DFT results

| compound | space group | measured | functional | result |
|---|---|---|---|---|
| KNiAuF6 | I-4m2 | - | r2SCAN+U | largest atomic magnetic moment 1.63 μB; μ_0M_s 0.00 T; ferromagnetic stabilization energy relative to the lowest competing magnetic order -31 meV per magnetic atom |
| barium vanadium sulfide BaVS$_{3}$ | Cmc2$_{1}$, #36 | volume = 21.73 Å³/atom (diffraction) | r2SCAN+rVV10 | mean atomic volume 22.4 Å³/atom |
| FeHO$_{4}$Sn | Pmc2$_{1}$, #26 | - | r2SCAN+U | mean atomic volume 10.8 Å³/atom |
| lithium magnesium phosphide Li$_{4}$MgP$_{2}$ | R3m, #160 | - | LAK | mean atomic volume 15.1 Å³/atom |